With DFT (PBEsol), we obtain for tetragonal IrCo2Pt [I-4m2] (remark: doubtful) a net magnetic moment of 0.89 μB per atom.

With DFT (r2SCAN), we obtain for the hexagonal TiReSi(10-10) surface [P-62m] (t_film = 13.7 Å) (remark: doubtful: it includes the strain energy of another functional's geometry) a surface energy of 2.99 J/m².

Calculations on the monoclinic Cu3Al2(001) surface [C2/m] (t_film = 12.7 Å) with DFT (PBEsol) yield a work function of 4.29 eV.

With DFT (PBEsol), we obtain for monoclinic B3AlP2As2 [Cm] a volume of 14.6 Å³ per atom.

With rev-vdW-DF2, we obtain for a neutral vacancy on the sulfur sublattice (V_S) in trigonal ordered MoS0.5Te1.5 [P3m1] (24-atom supercell) a mean outward shift of the defect site's first shell of neighbours of 0.017 Å and a largest shift of a host atom of 0.115 Å.

Measurements on AuSn (P63/mmc) find a volume of 22.35 Å³/atom (diffraction). Calculations on yuanjiangite (AuSn) with DFT (PBE) yield a volume of 23.9 Å³ per atom.

With DFT (PBE), we obtain for an atomically thin sheet of rhombohedral CrSiTe3 [R-3] (2 monolayers) a largest spin moment on one atom of 2.831 μB.

Calculations on an atomically thin sheet of CrBr2Cl with PW91 yield an electron affinity of 4.94 eV.

Measurements on KBr (rocksalt, Fm-3m) find a density of 2.75 g/cm³. Calculations on cubic KBr [Pm-3m] with DFT (PBEsol) yield a lattice constant a of 3.921 Å, a density of 3.278 g/cm³, a mean distance to the nearest neighbour of 3.396 Å and a mean distance from Br to its 8 nearest neighbours of 3.396 Å.

With DFT (LDA), we obtain for spinel CuTi2S4 (remark: doubtful: it includes the strain energy of another functional's geometry) a formation energy of -1.35 eV per atom.

Calculations on monoclinic Ir4NiPd3Ge3Si5 [Pm] with DFT (r2SCAN) yield a formation energy of -0.54 eV per atom.

Calculations on rhombohedral MgCuO3 [R-3] with DFT (r2SCAN) yield a lattice constant a of 4.985 Å, a lattice constant c of 13.54 Å, a density of 4.645 g/cm³, a mean distance to the nearest neighbour of 1.934 Å and a shortest distance between two atoms of 1.913 Å.